Calculated properties

## Ba5In4Te4S7 (Imm2)
HSE06 hybrid DFT results
calculated energy band gap: 2.1 eV
expt.: band gap = 2.13 eV (optical absorption edge)

## 3C-silicon carbide (F-43m)
HSEsol results
volume per atom: 10 Å^3/atom
expt.: volume = 10.35 Å³/atom (diffraction)

## Li3NiCoMnO6 (C2)
PBEsol, harmonic, on the crystal relaxed again in that results
highest vibrational frequency at Γ including longitudinal-transverse optical splitting: 624 cm-1

## orthorhombic lanthanum indate (Pnma), on the r2SCAN structure
DD-r²SCANH with spin-orbit coupling results
calculated energy band gap: 5.2 eV